First-principles data

orthorhombic Ba₂GdInSe₅ (Cmc2₁) | HSEsol | cell length a 4.255 Å | cell parameter along the b axis 18.739 Å | c 13.233 Å [experimental value: a = 4.269, b = 18.79, c = 13.269 Å (153 K, diffraction, on the paper's own axes)]
antifluorite sodium sulfide (Fm-3m) | PBE+D3 | C33 57.6 GPa | C44 19.1 GPa | C66 19.1 GPa [experimental value: C44 = 21.3 GPa (antifluorite)]
hexagonal yttrium orthoaluminate (P6₃/mmc), single point on the r2SCAN geometry | DD-RSH-CAM with spin-orbit coupling | theoretical band gap 6.89 eV
LaCu2 (P6/mmm) | vdW-DF2 | mean atomic volume 22.9 Å³/atom [experimental value: volume = 20.76 Å³/atom (diffraction)]
AuGa2 (Fm-3m) | rev-vdW-DF2 | mean atomic volume 19.7 Å³/atom [experimental value: volume = 18.57 Å³/atom (diffraction)]
CoF2 (P42/mnm) | revPBE+D3 (remark: D3 may have made this false) | E_f -1.62 eV/atom [experimental value: formation enthalpy = -157 kcal/mol (298 K)]
BiCuOSe (P4/nmm), on the r2SCAN structure | CAM-B3LYP | theoretical Eg^dir 3.69 eV
orthorhombic LaNi₁₂B₆ (Cmc2₁) | RPBE | spin moment per Ni atom 0.00 μ_B
layered perovskite distrontium ruthenate (I4/mmm) | HSE06 hybrid DFT | ΘD 498 K [experimental value: Debye temperature = 414 K (polycrystal, calorimetric)]
rock-salt ytterbium monoselenide (Fm-3m) | r2SCAN, corrected for spin-orbit coupling | theoretical band gap 0.00 eV [experimental value: optical gap = 1.5 eV (optical absorption)]
K3SbS4 (Cmc21) | r2SCAN0 | cell length a 10.705 Å | cell parameter along the b axis 11.367 Å | c 7.704 Å [experimental value: a = 10.712, b = 11.289, c = 7.705 Å (diffraction, on the paper's own axes)]
rhombohedral LuCo₃ (R-3m) | rVV10 | spin moment per Lu atom 0.16 μ_B | spin moment per Co atom 1.51 μ_B
monoclinic GaTe (C2/m), on the r2SCAN+rVV10 structure | an optimally tuned hybrid with spin-orbit coupling | theoretical Eg^dir 1.84 eV [experimental value: band gap = 1.8 eV (layered, 0 K)]
Rh2S3 (Pbcn), on the r2SCAN structure | HSE06 hybrid DFT | theoretical band gap 1.15 eV [experimental value: band gap = 0.8 eV (300 K, thermal activation)]
Be2SiO4 (R-3), on the r2SCAN+D4 structure | r2SCAN meta-GGA | high-frequency dielectric constant 2.74
orthorhombic samarium aluminate (Pnma) | B3LYP (remark: of the electrons alone, at long wavelengths) | index of refraction (n) 1.97 | birefringence 0.0304
cubic perovskite KMnF3 (Pm-3m) | revPBE | cell length a 4.318 Å [experimental value: a = 4.189 Å (cubic perovskite, 298 K)]
Heusler Pd₂MnSn, single point on the r2SCAN geometry | RPA (remark: from α-Mn and white Sn) | E_f -0.61 eV/atom
monoclinic Rb₅Li₆B₁₁O₂₂ (C2) | HSE06 hybrid DFT | E_f -2.43 eV/atom
AgAuTe4 (P2/c) | r2SCAN+rVV10 | energy required to separate the solid into free neutral atoms 2.91 eV/atom
CaZn2P2 (P-3m1), on the r2SCAN structure | r2SCAN with independent particles and HSE06's gap, where absorption reaches 1 per μm (remark: by direct transitions alone, 1.10 eV above the indirect gap) | theoretical optical gap 2.62 eV
cubic perovskite lithium barium fluoride | r2SCAN meta-GGA | high-frequency dielectric constant 2.50
1T-zirconium diselenide | SCAN | theoretical Eg^dir 1.42 eV [experimental value: smallest direct gap = 1.61 eV]
C40 vanadium disilicide (P6₄22) | r2SCAN meta-GGA | energy required to separate the solid into free neutral atoms 5.13 eV/atom
trigonal EuZn₂P₂ (P-3m1) | vdW-DF3-opt2 | longitudinal elastic wave velocity 4.66 km s⁻¹ | transverse acoustic velocity 2.67 km s⁻¹ | ΘD 327 K
rhombohedral Zn₂In₂S₅ (R3m), using the r2SCAN-rVV10 relaxed structure | mTASK | theoretical band gap 0.86 eV [experimental value: band gap = 2.7 eV (IIIa, 300 K, direct, E perpendicular to c, absorption)]
tetragonal CeCoIn₅ (P4/mmm) | r2SCAN+rVV10 | spin moment per Ce atom 0.96 μ_B | spin moment per Co atom 0.98 μ_B
Hg3Se2Br2 (C2/m) | HSE06, corrected for spin-orbit coupling | E_f -0.48 eV/atom
orthorhombic CsBi₃Se₅ (Pnma) | HSE06, corrected for spin-orbit coupling | theoretical band gap 0.90 eV
rock-salt TmTe (Fm-3m), 4f electrons in the valence | DFT-LDA | incompressibility 51 GPa [experimental value: bulk modulus = 46 GPa]
inverse spinel cobalt ferrite (Imma) | RPBE | spin moment per Co atom 2.43 μ_B | spin moment per Fe atom 3.57 μ_B
GaF3 (R-3c), on the r2SCAN structure | r2SCAN0 | theoretical band gap 9.14 eV [experimental value: band gap = 9.6 eV (rhombohedral)]